Computed values

We ran PBEsol on hexagonal tungsten carbide (uniaxial strain ∥ [0001]: +1.6%) and found that its atomic volume is 10.4 Å³ per atom. In the lab, unstrained WC (P-6m2) shows a volume of 10.32 Å³/atom (diffraction).

When LiFeF4 in Cmmm (uniaxial strain ∥ [100]: +1.6%) is calculated with HSE06, the longest Fe bond length in the first coordination shell is 1.983 Å and the mean ε_trans is -0.332 %.

When ReVS3Se in P3m1 is calculated with rVV10, the atomic volume is 18.1 Å³ per atom.

We ran LDA on divanadium carbide in R-3m and found that its density of states within about 0.2 eV of the Fermi energy is 0.914 states/eV per atom and its average v_F is 2.439 10⁵ m/s.

When Bi3S3O2 in I4/mmm is calculated with rVV10, the atomic volume is 21.6 Å³ per atom. Experiment gives it a volume of 20.31 Å³/atom (diffraction).

When Fr2AsOCl4F in I4mm (-2.4% strain along the [001] axis, no transverse cell relaxation) is calculated with HSE06, the mean nearest-neighbour distance is 2.414 Å, the shortest bond length from O to its first coordination sphere is 1.649 Å and the longest O bond length in the first coordination shell is 1.649 Å.

We ran BEEF-vdW on RbNaBr2 in P4/nmm and found that its atomic volume is 38.6 Å³ per atom.

When Th4N4I3Br in I4mm is calculated with PBEsol, the Debye temperature from elastic constants is 190.4 K.